Calculated properties

Crystal	Symmetry	Case	Functional	Remark	Result	observed
orthorhombic Sr2LaO3	Immm, no. 71	-	r²SCAN	-	density 5.88 g/cm³; energy above competing phases 78 meV/atom; cohesive energy 5.62 eV/atom; states at Fermi level 0.26 per eV per atom	-
cubic Hf2Ir	Fd-3m, no. 227	-	r²SCAN	-	bulk modulus 167 GPa	-
NiHfF6	R-3	-	r²SCAN+U	-	density 5.15 g/cm³; energy above competing phases 13 meV/atom	-
ErMo2Al4	I4/mmm	-	r²SCAN	-	density 6.51 g/cm³; energy above competing phases 3 meV/atom; states at Fermi level 0.44 per eV per atom	-
cubic Sc3ZnO	Pm-3m, no. 221	-	r²SCAN	-	calculated band gap 0.00 eV	-
orthorhombic Cu2GeSe3	-	-	r²SCAN	-	shear modulus 29 GPa; Young's modulus 76 GPa	-
olivine-type Mg2SiS4	Pnma, no. 62	-	r²SCAN	-	volume 20.0 Å³/atom	-
wurtzite-stannite Cu2ZnGeS4	-	-	an optimally tuned hybrid with spin-orbit coupling	-	calculated band gap 1.91 eV	band gap 2.25 eV (wurtz-stannite, direct)
tetragonal Fe4Al3Ge	P4/mmm, no. 123	(001) surface plane	r²SCAN	-	surface energy 1.28 J/m2	-
rhombohedral Zn3BeS4	R3m, no. 160	-	r²SCAN+rVV10	-	formation energy -1.00 eV/atom	-
tetragonal Ba2Ag5Sn3	P4mm, no. 99	(104) surface plane	r²SCAN+rVV10	perhaps lowered by a distortion	surface energy 0.83 J/m2	-
tetragonal SrCrF4	I4/mcm, no. 140	-	a search for hops corrected in HSE06 (with a learned potential, which alone relaxed some or all structures)	here with no correction for the supercell's size	migration barrier for F by vacancies along the easiest path, by HSE06 0.243 eV	-
monoclinic CdZn2Se3	Cc, no. 9	antimony on the selenium site (SbSe)	the study of a defect (r²SCAN+rVV10, along one configuration coordinate)	-	width of the defect's emission band at half its height, at 300 K 0.31 eV; defect's Huang-Rhys factor 15.0	-
gamma-TeO2	P2_12_12_1, no. 19	-	r²SCAN	-	volume 15.8 Å³/atom	volume 15.23 Å³/atom (diffraction)
monoclinic AgCuZnSiTe4	Pc, no. 7	-	HSE	-	formation energy -0.31 eV/atom	-
tetragonal ScTiSn	I4/mmm, no. 139	-	r²SCAN	-	bulk modulus 85 GPa	-